Calculations on Ga3InN4 (Cm) with DFT (PBEsol) yield a mean electron mass of 0.12 m_e.

With PBE+D3(BJ), we obtain for an iodine atom occupying a sulfur lattice site (I_S) (next to 3 Mo) in W3MoS2Se6 (No. 156) (1 in every 6 substituted) a computed gap between filled and empty levels of 0.000 eV.

Calculations on a chlorine atom occupying a sulfur lattice site (Cl_S) in Zr2N2S (No. 194) (1 in every 6 substituted) with DFT-LDA yield a computed widest gap near the Fermi level of 0.512 eV and a computed gap between filled and empty levels of 0.000 eV. As measured, Zr2N2S (P63/mmc) has an optical gap of 2.9 eV (film, nanostructure, 99 nm, ellipsometry).

Calculations on a cadmium atom occupying a lithium lattice site (Cd_Li) (site 1 of 2) in ordered Li0.8Na0.2F (No. 139) (1 in every 20 substituted) with DFT (PBEsol) yield a lattice constant a of 3.028 Å, a lattice constant c of 21.17 Å, a mean distance from the doped site to its 6 nearest neighbours of 2.365 Å and a change in volume per atom of 6.150 %.